Calculated properties

Crystal	Symmetry	System	Theory	V/N [Å3/atom]	observed
Cu2FN	P-4m2, tetragonal	-	PET-MAD-S 1.6 (machine-learned potential)	11.5	-
ordered ZnS0.5Se0.5	P-4m2, tetragonal	-	r²SCAN	21.0	-
C3InNb4	P63/mmc, hexagonal	-	r²SCAN	13.5	-
ordered Si2.5Ge0.5P4	Pm, monoclinic	under biaxial strain of +3% in the (010) plane	SevenNet-0 (machine-learned potential)	22.2	-
NbRe3	Cmmm, orthorhombic	-	r²SCAN	15.5	-
CoFeNiPd	Pmmm, orthorhombic	-	GGA-PBEsol	11.8	-
ordered Ga0.2In0.8P	Imm2, orthorhombic	under 0.5 GPa pressure	GGA-PBEsol	24.1	-
Ag2AlLi	P4/mmm, tetragonal	under biaxial strain of +1% in the (001) plane	GGA-PBE	16.2	unstrained Ag2AlLi (Fm-3m): volume 15.74 Å³/atom (diffraction)
ordered Cd0.2Zn0.8Se	I-4m2, tetragonal	under biaxial strain of -1.2% in the (001) plane	GGA-PBE	24.5	-
HfCoGa	P-62m	-	optB88-vdW	15.2	-
NiAs-type CoSb	-	-	r²SCAN	16.5	volume 17.03 Å³/atom (diffraction)
NTi	-	under biaxial strain of -0.75% in the (110) plane	PET-OMat-S (machine-learned potential)	9.5	unstrained NTi (Fm-3m): volume 9.49 Å³/atom (diffraction)
ordered In0.5Al0.5N	P3m1, trigonal	-	PET-OMat-S (machine-learned potential)	13.3	-
hcp Li	P63/mmc, hexagonal	-	RPBE+D3	20.1	volume 21.34 Å³/atom (78 K, diffraction)
FeRuTi2	P4/mmm, tetragonal	-	GGA-PBEsol	13.3	-
Ba2O6PbZr	P4/mmm, tetragonal	-	GGA-PBE	15.8	-
Bi2TeSe	P3m1	-	optB88-vdW	34.2	-
MoW2	P-3m1, trigonal	-	GGA-PBEsol	15.6	-
InN3Sc2	Cmcm, orthorhombic	-	GGA-PBEsol	13.7	-
beta-NaFeO2-type MgN2Si	-	-	r²SCAN	10.6	-
Ba2ZrTiO6	P4/mmm	+2% biaxial strain in the (100) plane	PET-OMat-S+D3(BJ) (machine-learned potential)	14.3	-
ZrO2	P42/nmc	-0.75% uniaxial strain along [110]	PET-OMAD-S (machine-learned potential)	11.0	unstrained ZrO2 (P42/nmc): volume 11.13 Å³/atom (diffraction)
Mg2InAl3O8	Cm	-	PET-OMAD-S+D3(BJ) (machine-learned potential)	10.3	-
HfO6RuSr2	I4/m, tetragonal	under biaxial strain of -2% in the (100) plane	GGA-PBEsol	12.4	-